Simulation summary

As measured, PbFCl (PbFCl type, P4/nmm) at ambient pressure has a melting point of 874 K.
Q: What does r2SCAN give for matlockite PbFCl (at 2 GPa)?
A: The T_m is 1066 K.

When unstrained BaTiO3 (Amm2) is measured, the volume is 12.85 Å³/atom (diffraction).
Task: estimate the rigid-ion Morse (force field) result for BaTiO3 (space group Amm2) (+2% uniaxial strain along [010]) (remark: doubtful).
Answer: volume 13 Å3/atom

Q: What does PBE+U give for Eu2FeF6 (space group Cmce)?
A: The unit-cell parameter a is 17.04 Å, the length of lattice vector b is 5.847 Å and the c-axis lattice parameter is 5.838 Å.

Experiment gives NbNO (P21/c) a volume of 10.65 Å³/atom (diffraction).
Task: estimate the PBE result for NbNO (space group I4₁md, #109).
Answer: volume 13 Å3/atom

Q: What does PET-OMat-S (machine-learned potential) give for Fe4CoPtNi2 (space group P4mm)?
A: The ΔE_f is 0.0 eV atom⁻¹.

Q: What does PBEsol give for InScYN₃ (space group I4mm, #107) (+1% biaxial strain in the (100) plane)?
A: The lowest Γ-point phonon frequency excluding acoustic modes (imaginary reported as negative) is 81.35 cm⁻¹.

Q: What does PET-MAD-S 1.6 (machine-learned potential) give for hcp elemental cadmium (+2.25% uniaxial strain along [11-20], other dimensions held) (remark: without LO-TO splitting)?
A: The highest phonon wavenumber at q = 0 (without LO–TO splitting) is 86 cm⁻¹.

Q: What does PBE give for Co2Pt2PdNi (space group C2/m) (+0.5% biaxial strain in the (001) plane)?
A: The volume is 13 Å3/atom.

Q: What does MACE-MPA-0+D3(BJ) (machine-learned potential) give for ZnLa₂SiO₆ (space group P4/mmm, #123)?
A: The lowest Γ-point phonon frequency excluding acoustic modes (imaginary reported as negative) is -132.4 cm⁻¹.

Q: What does PBE give for Ga4P3As (space group P3m1)?
A: The ΔE_f is -0.4 eV atom⁻¹.

Q: What does PBE give for HfSi₆C₄Ge₃ (space group R3m, #160)?
A: The ΔE_f is 0.1 eV atom⁻¹.

Q: What does SevenNet-l3i5 (machine-learned potential) give for Pb3Ge5 (space group C222)?
A: The volume is 25 Å3/atom.

Task: estimate the LDA result for PbZnSe2 (space group P-6m2) (remark: doubtful: the gap is so narrow that the bands may be inverted).
Answer: harmonic mean of the directional hole effective masses 0.973 m₀

In the lab, Ti0.5Zr0.5O2 (columbite-type (alpha-PbO2), disordered cations, Pbcn) shows a bulk modulus of 144 GPa (ceramic, 300 K, high-pressure x-ray diffraction).
Q: What does PBEsol give for ordered Ti₀.₅Zr₀.₅O₂ (space group Cmmm, #65) (at 5 GPa)?
A: The B_0 is 243 GPa.

Task: estimate the PET-MAD-S 1.6+D3(BJ) (machine-learned potential) result for Li5PS4Cl2 (space group Amm2) (-1.5% uniaxial strain along [010]).
Answer: volume 18 Å3/atom

Q: What does PET-OMat-S (machine-learned potential) give for CoRh (space group P3m1, #156) (remark: not the ground state)?
A: The Voigt–Reuss–Hill shear modulus is 110.7 GPa, the Young's modulus E in the Hill approximation is 281.4 GPa, the elastic tensor component C11 is 373.6 GPa, the elastic tensor component C12 is 138.1 GPa, the elastic tensor component C13 is 109.7 GPa and the elastic tensor component C33 is 387.1 GPa.

Q: What does r2SCAN+rVV10 give for ordered Cd₀.₅Mg₀.₅S (space group P3m1, #156)?
A: The lowest Γ-point phonon frequency excluding acoustic modes (imaginary reported as negative) is 62.10 cm⁻¹.

Q: What does LAK give for magnesium germanium nitride (space group I4̄2d, #122)?
A: The energy relative to the Pna21 phase is 26.46 meV per atom.

Q: What does LDA give for AgCu2Sn (space group F-43m)?
A: The volume is 15 Å3/atom.

Task: estimate the r2SCAN+rVV10 result for Bi₃Te₂S (space group P3̄m1, #164) (remark: doubtful: it includes the strain energy of another functional's geometry).
Answer: ΔE_f -0.2 eV atom⁻¹

Experimentally, HfSi (Pnma) has a volume of 16.97 Å³/atom (diffraction).
Q: What does PBEsol give for FeB-type hafnium monosilicide?
A: The volume is 17 Å3/atom.

Q: What does PBEsol give for silicon(IV) oxide (space group P2₁3, #198) (+2.4% uniaxial strain along [110])?
A: The total energy per atom referenced to zero strain is 0.921 meV per atom and the σ_uniaxial (tensile > 0) is 1.334 GPa.

Task: estimate the PBE result for InBAsSb (space group R3m, #160).
Answer: B_0 61 GPa

Q: What does MACE-MPA-0 (machine-learned potential) give for Zn₂SO (space group Cm, #8) (+4.5% shear strain between [001] and [100])?
A: The total energy per atom referenced to zero strain is 2.854 meV per atom and the shearing stress (τ) is 1.269 GPa.